DFT results

[PET-OMat-S (machine-learned potential)] Hf4TaC5 (space group #87): lowest zone-center optical phonon frequency (negative if imaginary) = 135.9 1/cm
[SCAN+rVV10] ZrS3 (space group #11): effective mass of electrons = 0.78 m₀
[TM] Pb2TiO4 (space group #139), at 12 GPa: average volume per atom = 13 A^3/atom
[DFT-PBEsol] LiHoO2 (space group #166): incompressibility = 90 GPa
[DFT (r2SCAN)] BaAlAsPO8 (space group #156), +5.4% shear strain between [1-100] and [0001]: density of electronic states g(E) within roughly 0.4 eV on either side of the Fermi level = 0.511 states/eV per atom, elastic strain energy = 3.907 meV atom⁻¹, shearing stress = 1.657 GPa
[MS-B86bl] YbMnSb2 (space group #129), spins parallel (remark: 4f moments left out): density of electronic states g(E) within roughly 0.4 eV on either side of the Fermi level = 0.502 states/eV per atom, spin polarization near E_F = -30.46 %, highest spin magnetic moment among all atomic sites = 3.615 μB [lab value: YbMnSb2 (orthorhombic Pnma): ordered moment = 3.17 μB (single crystal, for Mn, single-crystal neutron diffraction)]
[DFT-PBEsol] MgHg4Zn3S8 (space group P3m1): average volume per atom = 23 A^3/atom
[DFT (r2SCAN)] Al2Ge2Te7 (space group #12): computed band-gap energy = 0.0 eV
[MACE-MPA-0 (machine-learned potential)] Ni9SbSn2 (space group P4/mmm): incompressibility = 169 GPa
[rev-vdW-DF2] HfTe5 (space group #63), +1.5% uniaxial strain along [001]: average volume per atom = 34 A^3/atom [lab value: unstrained HfTe5 (Cmcm): volume = 32.95 Å³/atom (diffraction)]
[DFT (r2SCAN)] Co3Ni3Ge2Si4 (space group Pm), +1.12% shear strain between [100] and [010]: density of electronic states g(E) within roughly 0.4 eV on either side of the Fermi level = 0.498 states/eV per atom, elastic strain energy = 0.553 meV atom⁻¹, shearing stress = 1.353 GPa
[DFT (r2SCAN)] Sr3SiO (space group #74), +1% biaxial strain in the (100) plane: average volume per atom = 26 A^3/atom [lab value: unstrained Sr3SiO (Pnma): volume = 25.54 Å³/atom (diffraction)]